rock-salt aluminium nitride by GGA-PBE -> calculated smallest direct gap 5.440 eV [expt.: AlN (F-43m): smallest direct gap = 5.93 eV (film, spectroscopic ellipsometry)]